[B3LYP] NbLu3O7 (space group Cmcm, #63), same cell size and shape as La3NbO7: computed band gap = 4.44 eV; vs expt.: unstrained NbLu3O7 (alloy, Fm-3m): band gap 3.8 eV (absorption edge in optical transmission)
[HSE06] PtZr2Si2 (space group P4/mbm, #127): density of states within about 0.2 eV of the Fermi level = 0.356 states/eV per atom
[PBEsol+DMFT] GaNi4Lu (space group F-43m, #216): largest lasting moment of a d shell in the paramagnet = 0.095 μB, largest instantaneous moment of a d shell = 1.019 μB, mass enhancement of the quasiparticles = 1.455
[HSE06+D3(BJ)] Ti2S3Te (space group P3m1, #156): density of states within about 0.2 eV of the Fermi level = 0.225 states/eV per atom, shear modulus (Hill average) = 35.77 GPa, Young's modulus (Hill average) = 86.07 GPa, elastic constant C11 = 140.3 GPa, elastic constant C12 = 30.29 GPa, elastic constant C13 = 14.19 GPa
[PBEsol] Cu4CdCaO6 (space group Pmm2, #25), (100) biaxial strain, ε = +1.5% (remark: without LO-TO splitting): highest zone-center phonon frequency = 601 cm-1
[EV93] AgYSe2 (space group P-3m1, #164): mean electron effective mass = 0.63 m_e
[vdW-DF3-opt1] SnGe4Pb7 (space group P3m1): density of states within about 0.4 eV of the Fermi level = 0.553 states/eV per atom
[HSE06] AlZnBa4 (space group P4/mmm, #123): computed band gap = 0.00 eV
[HSE06] Nb2MgS6 (space group C2/m, #12), same cell size and shape as MgV2S6: computed band gap = 1.84 eV
[HSE06] AgSn2 (space group Fm-3m), +1.6% biaxial strain in the (111) plane: volume = 25.6 Å³/atom
[HSE06] PtRh2Ru (space group I-4m2, #119), uniaxial strain ε = +0.5% along [001]: density of states within about 0.2 eV of the Fermi level = 0.882 states/eV per atom, mean Fermi velocity = 5.827 10⁵ m/s, energy relative to the unstrained cell = 0.356 meV/atom, uniaxial stress, positive in tension = 1.610 GPa
[PBEsol] B5N2P2As (space group I-4m2), at 7.5 GPa (remark: without LO-TO splitting): highest zone-center phonon frequency = 944 cm-1
[r²SCAN+D3(BJ)] ZrS2Br2 (space group C2/m): volume = 26.4 Å³/atom
[HSE06] ZnSn2Pb2Te5 (space group P3m1, #156): formation energy = -0.39 eV/atom
[HSE06] RuAsSe (space group P21/c, #14): computed band gap = 1.32 eV
[PET-OMat-S (machine-learned potential)] Ag2NiGeS4 (space group I-4) (remark: without LO-TO splitting): highest zone-center phonon frequency = 327 cm-1
[PBEsol] TaHfN (space group P3m1, #156): bulk modulus = 243 GPa
[PBEsol+SOC] CuCrTe4 (space group P2/m, #10): computed band gap = 0.00 eV
[PBEsol+DMFT] RhNiSi4 (space group P4/mmm, #123): largest lasting moment of a d shell in the paramagnet = 0.021 μB, largest instantaneous moment of a d shell = 1.123 μB, mass enhancement of the quasiparticles = 1.030
[SCAN+rVV10] In3Te4 (space group R-3m, #166), (0001) biaxial strain, ε = +1%: density of states within about 0.2 eV of the Fermi level = 0.214 states/eV per atom, energy relative to the unstrained cell = 1.383 meV/atom, mean in-plane stress, positive in tension = 0.827 GPa
[PBEsol] Zn6MgO7 (space group R3m, #160): mean electron effective mass = 0.16 m_e
[BLYP] Pd2TiSb (space group P4/mmm, #123): formation energy = -0.38 eV/atom
[HSE06] HfBaAs2O8 (space group C2/m, #12), at p = 8 GPa: computed band gap = 5.99 eV
[HSE06] Cu2Y2Zn2As3P (space group Cm, #8), (001) biaxial strain, ε = -2%: computed band gap = 0.23 eV